First-principles data

When PdPt3Fe12 in I4/mmm (uniaxial strain ∥ [001]: +2%) is calculated with PBEsol, the cell volume per atom is 12 Å3/atom. When 21R-SiC in R3m is calculated with PET-MAD-S 1.6 (machine-learned potential), the cell volume per atom is 10 Å3/atom. Measurements on SiC (P3m1) find a volume of 10.35 Å³/atom (diffraction). We ran MACE-MPA-0 (machine-learned potential) on ordered W0.8Mo0.2C in Cm (uniaxial strain ∥ [010]: -2%) and found that its cell volume per atom is 10 Å3/atom. We ran PBEsol on SnZrBa2O6 in P4/mmm and found that its cell volume per atom is 14 Å3/atom. We ran PBE on ordered Sn0.125Ge0.875 in P3m1 and found that its cell volume per atom is 26 Å3/atom. When Al2Sc2YN5 in R3m (pressurized to 1.5 GPa) is calculated with CHGNet 0.3.0 (machine-learned potential), the cell volume per atom is 11 Å3/atom. We ran PBEsol on Ge3SiO8 in R-3 and found that its cell volume per atom is 8 Å3/atom. When Al4Se3S in P3m1 (-0.5% uniaxial strain along [11-20]) is calculated with PBE+D3(BJ), the cell volume per atom is 24 Å3/atom. When hexagonal GeO2 is calculated with PBE, the cell volume per atom is 14 Å3/atom. When it is measured, the volume is 13.54 Å³/atom (298 K, diffraction). We ran PBE+D3 on ordered GaP0.5As0.5 in R3m and found that its cell volume per atom is 22 Å3/atom. We ran LDA on GaYBa2Te5 in Cmc21 and found that its cell volume per atom is 33 Å3/atom. Measurements on it find a volume of 34.73 Å³/atom (153 K, diffraction). When Tl3Gd4Tb in I4/mcm is calculated with PBE+U, the cell volume per atom is 30 Å3/atom. When FeNaO2 in C2/m is calculated with PET-OMat-S (machine-learned potential) (remark: doubtful), the cell volume per atom is 11 Å3/atom. Measurements on FeNaO2 (Pna21) find a volume of 13.60 Å³/atom (diffraction). When Li6F5Br in P2/m (pressurized to 2 GPa) is calculated with PET-OMAD-S (machine-learned potential), the cell volume per atom is 10 Å3/atom. When InB3N3As in Pmm2 (at 1 GPa) is calculated with PBE+D3(BJ), the cell volume per atom is 17 Å3/atom. We ran PBEsol on Hf2PbSrO6 in Amm2 (uniaxial strain ∥ [010]: -2.4%) and found that its cell volume per atom is 14 Å3/atom.